First-principles data

When the Th-Zr-Cu-Sn compound ThZrCu4Sn2 [P-6m2, no. 187] is calculated with PBE, the V/N is 18.7 Å³/atom.
We ran r2SCAN on the lanthanum silver titanium oxide LaAgTiO4 [P4/nmm, no. 129] and found that its V/N is 13.3 Å³/atom. In the lab, it shows a volume of 13.31 Å³/atom (diffraction).
We ran r2SCAN on the La-Ti-Rh compound LaTi6Rh4 [P4/nmm, no. 129] and found that its V/N is 17.0 Å³/atom.
When the Co-Ga-Al compound Co2GaAl [Fm-3m, no. 225] is calculated with r2SCAN, the V/N is 11.5 Å³/atom.
We ran r2SCAN on HfGeTe [P4/nmm, no. 129] and found that its V/N is 21.4 Å³/atom. As measured, it has a volume of 21.22 Å³/atom (diffraction).
When the actinium telluride AcTe [Fm-3m, no. 225] is calculated with PBE, the V/N is 37.5 Å³/atom.
When BaAl4 [I4/mmm] is calculated with PBE, the V/N is 23.7 Å³/atom.
We ran r2SCAN on the yttrium nickel phosphide YNiP [P63/mmc, no. 194] and found that its V/N is 16.8 Å³/atom.
When La3ThON3 [Pm-3m, no. 221] is calculated with r2SCAN, the V/N is 17.8 Å³/atom.
When NaAlF4 [C2] is calculated with r2SCAN, the V/N is 13.3 Å³/atom. Experiment gives NaAlF4 (Cmcm) a volume of 11.86 Å³/atom (293 K, diffraction).
When Na2(BH4)Cl [P-4m2] is calculated with r2SCAN, the V/N is 12.3 Å³/atom.
We ran r2SCAN on the strontium yttrium sulfide SrY2S4 [Fd-3m, no. 227] and found that its V/N is 28.5 Å³/atom.